- Ra3Ti2O7 [I4/mmm], no spin: r2SCAN meta-GGA calculated band gap 2.21 eV
- Sr4AsI5 [P2/m]: G0W0 with spin-orbit coupling calculated band gap 3.14 eV
- Tl6Si2O7 [P-3]: HSE06 hybrid DFT calculated band gap 2.18 eV
- Sr16Cr7SnW8O48 [R3]: r2SCAN+U calculated band gap 0.73 eV
- CoAlO3 [C2/m]: DD-r2SCANH calculated band gap 4.45 eV
- Sr8B7O2N11S4 [C2]: r2SCAN+rVV10 calculated band gap 0.75 eV
- rock-salt CaS [Fm-3m]: HSE06 hybrid DFT calculated band gap 3.41 eV [observed: band gap = 4.4 eV]
- Bi4Si3O12 [I-43d]: G0W0 with spin-orbit coupling calculated band gap 5.55 eV [observed: optical gap = 4.35 eV (single crystal, transmission cut-off wavelength)]
- Y2HgS4 [Fd-3m]: r2SCAN meta-GGA calculated band gap 0.71 eV
- CaYScO4 [Pnma]: HSE06 hybrid DFT calculated band gap 5.16 eV
- NaPd3AsP5 [Cc]: HSE06 hybrid DFT calculated band gap 1.17 eV
- Cd27Be6Ga2S35 [P1]: r2SCANh calculated band gap 1.08 eV
- TlScSiSeS3 [P21]: r2SCAN meta-GGA calculated band gap 2.26 eV
- Bi4As2S3 [P-3m1]: r2SCAN+rVV10 calculated band gap 0.78 eV
- Ba3Ge4Te [R3c]: HSE06 hybrid DFT calculated band gap 1.68 eV
- Ba10V6O25 [P-6]: HSE06 hybrid DFT calculated band gap 3.62 eV
- ordered TlIn0.75Al0.25S2 [Cc]: HSE06 hybrid DFT calculated band gap 2.58 eV
- Cu3Hg4Ga [P4/mmm]: r2SCAN meta-GGA calculated band gap 0.00 eV
- Ag24CAs7HS31 [Cm]: r2SCANh calculated band gap 1.41 eV
- Lu3AuTa12O36 [Pm]: r2SCANh calculated band gap 2.81 eV
- AcGe3 [I4/mmm]: r2SCAN meta-GGA calculated band gap 0.00 eV
- TlIn(BO3)2 [R-3]: DD-r2SCANH with spin-orbit coupling calculated band gap 4.44 eV
- HgIr2Se4 [P21/m]: r2SCAN meta-GGA calculated band gap 0.26 eV
- HgRh2S4 [P-3m1]: r2SCAN meta-GGA calculated band gap 0.15 eV
- Tl2MoO4 [C2]: G0W0 with spin-orbit coupling calculated band gap 4.59 eV
- ordered CsBa0.5Ca0.5H3 [Fm-3m]: HSE06 hybrid DFT calculated band gap 3.65 eV
- Sc13Zr2N16 [I4/mmm]: r2SCAN meta-GGA calculated band gap 0.00 eV
- CuInTe2 [P41212]: HSE06 hybrid DFT calculated band gap 1.04 eV [observed: CuInTe2 (chalcopyrite, I-42d): band gap = 0.95 eV (298 K)]
- NaFe2Ni [Cmcm]: r2SCAN meta-GGA calculated band gap 0.00 eV
- Sr8Al12AsO24I [P-43m]: r2SCAN meta-GGA calculated band gap 1.79 eV
- KSc35As28Te14 [P-3]: r2SCAN meta-GGA calculated band gap 0.00 eV
- CuPt-ordered Ga2SbAs [R3m]: r2SCAN meta-GGA calculated band gap 0.00 eV [observed: GaAs0.5Sb0.5 (alloy, F-43m): band gap = 0.81 eV]